Computed values

MnTiO3 (space group R3c); SCAN; calculated electronic band gap 1.51 eV
CuZn3O4 (space group Cm); MACE-MPA-0 (machine-learned potential); lowest ω$_{opt}$(Γ) (< 0 if imaginary) 75.42 cm^-1
Ti$_{4}$CrN$_{5}$ (space group I4/m); r2SCAN meta-GGA; calculated electronic band gap 0.00 eV
PbCrSi (space group C2); DFT (PBE); near-Fermi-level density of states (DOS, window half-width ≈ 0.2 eV) 0.681 states/eV per atom; electron spin polarization in an energy window around E$_{F}$ 10.20 %; maximum local spin moment 2.659 μ_B
PbSbAsO6 (space group P312), -2.4% biaxial strain in the (0001) plane; HSE06 hybrid DFT; calculated electronic band gap 3.61 eV
V$_{2}$MnCoAs$_{2}$ (space group R3m), -3% biaxial strain in the (11-20) plane; DFT (PBE); relative change in the (11$\bar{2}$0) interplanar spacing 2.549 %
CsCl-type CoHf; PET-OMat-S (machine-learned potential) (remark: not the ground state); ΔE$_{f}$ -0.40 eV atom⁻¹; vs experimental value: formation enthalpy -85.6 kJ/mol (298 K, direct synthesis calorimetry)
TiHfCN (space group P4/mmm), +1% biaxial strain in the (001) plane; PET-OMat-S (machine-learned potential); lowest ω$_{opt}$(Γ) (< 0 if imaginary) 219.5 cm^-1
wurtzite GaN (space group P6$_{3}$mc); DFT-LDA; density 6.268 g/cm3; average distance from each atom to its closest neighbor 1.930 angstrom; unit cell dimension a 3.156 angstrom; cell length c 5.144 angstrom; average nearest-neighbor distance at the 4-coordinate Ga site 1.931 angstrom; vs experimental value: density 6.095 g/cm³, a = 3.189, c = 5.182 Å (hexagonal, 300 K)
CuFeMn$_{2}$O$_{6}$ (space group R3); SevenNet-l3i5 (machine-learned potential); lowest ω$_{opt}$(Γ) (< 0 if imaginary) 124.8 cm^-1
Ba$_{3}$V$_{2}$IrO$_{9}$ (space group P6$_{3}$/mmc); PBE+U; ΔE$_{f}$ -2.60 eV atom⁻¹
PbCd$_{5}$Se$_{6}$ (space group P3m1); DFT-LDA; calculated electronic band gap 0.57 eV
RuCoSnAl (space group P4mm); revPBE; total magnetic moment per atom 0.10 μ_B/atom
SnSi3O8 (space group C2/m), -2% biaxial strain in the (010) plane; GLLB-SC; calculated smallest valence-to-conduction band gap at the same k-point 6.363 eV
IrPtSi$_{2}$ (space group P2$_{1}$/m), +2% biaxial strain in the (010) plane; DFT-LDA; V/N 14.6 Å3/atom
TiWGe$_{2}$Si$_{2}$ (space group C2); r2SCAN meta-GGA; unit cell dimension a 4.758 angstrom; b 8.595 angstrom; cell length c 4.905 angstrom; density 8.187 g/cm3; average distance from each atom to its closest neighbor 2.533 angstrom; conventional unit cell angle β 118.8 deg